DFT results

BaCu4Te3 (space group Cmcm) was studied in DFT (r2SCAN), where its nearest neighbours (Cu–Cu) equals 2.53 Å, its nearest neighbours (Cu–Te) equals 2.61 Å and its nearest neighbours (Ba–Te) equals 3.57 Å.
Heusler Co2HfSn (space group Fm-3m) was studied in DFT (r2SCAN), where its electrons per atom (filled shells, Co 3d) equals 7.9, its band centre from the Fermi level (filled shells, Co 3d) equals -2.03 eV, its electrons per atom (filled shells, Hf 5d) equals 3.3, its band centre from the Fermi level (filled shells, Hf 5d) equals -2.80 eV, its electrons per atom (filled shells, Sn 5s) equals 1.2 and its band centre from the Fermi level (filled shells, Sn 5s) equals -8.84 eV.
Within r2SCAN+rVV10, NH4LiPO3F (space group P21/c) is found to have an electrons per atom (filled shells, H 1s) of 0.5, a band centre from the valence band top (filled shells, H 1s) of -6.86 eV, an electrons per atom (filled shells, F 2p) of 5.6 and a band centre from the valence band top (filled shells, F 2p) of -4.76 eV.
MgRh3O6 (space group P2/m) was studied in DFT (r2SCAN), where its log moment slope with log volume equals 1.94 and its hydrostatic bulk modulus equals 210 GPa.
RhSeCl (space group P3m1) was studied in hybrid DFT (HSE06), where its theoretical least direct gap equals 2.50 eV and its theoretical band gap with spin-orbit coupling equals 2.15 eV. Experimentally, RhSeCl (P63mc) has a band gap of 1.4 eV (powder, 295 K, transmission EELS onset).
Within r2SCAN+rVV10, Tl2NpI4Br2 (space group C2/m) is found to have a hole mass (at 19° from [101]) of 1.9 m_e, a hole mass (along b) of 5.2 m_e and a hole mass (at 13° from [10−1]) of 8.2 m_e.
Within r2SCAN with spin–orbit coupling, LiAu(IO3)4 (space group P-1) is found to have a r2SCAN gap with the coupling of 2.09 eV.
KNaTeBr6 (space group P312) was studied in r2SCAN shifted to the HSE06 gap with spin–orbit coupling, where its refractive index at 589 nm (across c) equals 2.30 and its refractive index at 589 nm (along c) equals 2.29.
CoAuSe2 (space group P2_1/m) was studied in DFT (r2SCAN), where its absorption of a small sphere in water (400 to 700 nm) equals 12 μm²/μm³ and its absorption of a small sphere in water (700 to 1350 nm) equals 1.8 μm²/μm³.
Within DFT (r2SCAN), Zr2ZnAs (space group Amm2) is found to have an electrons per atom (filled shells, As 4p) of 3.9 and a band centre from the Fermi level (filled shells, As 4p) of -4.24 eV.
Within DFT (r2SCAN), LaRuGa6 (space group P4/mmm) is found to have a bulk modulus of 92 GPa.
NH3BH3 (space group Pmn21) was studied in r2SCAN+rVV10 shifted to the HSE06 gap, where its onset of direct absorption at 1 per μm equals 7.70 eV, its theoretical onset above band gap equals 0.28 eV, its onset of direct absorption at 10 per μm equals 8.11 eV, its direct absorption at 589 nm equals 0.00 per μm and its efficiency of an ideal solar cell 0.5 μm thick by direct absorption equals 0.0 %.